Calculated properties

1. alpha-P4S3 (space group Pnma): PET-OMat (a learned potential that was trained on PBE), at its own relaxed structure and not DFT's volume 32.9 Å3/atom [experimental value: volume 24.29 Å³/atom (diffraction)]